Calculated properties

iseite (Mn2Mo3O8), on the r2SCAN+U structure | CAM-B3LYP | calculated electronic band gap 5.7 eV
SrMg3SiN4 in I41/a, No. 88, on the r2SCAN structure | TASK | calculated electronic band gap 4.2 eV; vs experiment: band gap = 3.9 eV (approximate)
jeppeite (potassium hexatitanate) | r2SCAN+D4 | calculated minimum direct band gap 3.39 eV; vs experiment: band gap = 3.5 eV (powder)
TiCoSn in F-43m | vdW-DF3-opt2 | μ_spin(Ti) 0.00 Bohr magnetons | μ_spin(Co) 0.00 Bohr magnetons
cubic Laves phase MgCu2 | r2SCANh | lattice parameter a 6.985 Å; vs experiment: a = 7.05 Å (cubic Laves, MgCu2 type)
fluorite-type strontium dichloride | r2SCAN meta-GGA | mean atomic volume 28 Å³ per atom; vs experiment: volume = 28.23 Å³/atom (diffraction)
stibnite antimony(III) sulfide in Pnma, No. 62 | vdW-DF3-opt2 | longitudinal wave velocity vl 3.45 km/s | speed of sound (shear) 1.94 km/s | TD 216 K; vs experiment: Debye temperature = 310 K (orthorhombic)
Nb4AlC3 MAX phase | vdW-DF-cx | lattice parameter a 3.128 Å | length of lattice vector c 24.194 Å; vs experiment: a = 3.13, c = 24.12 Å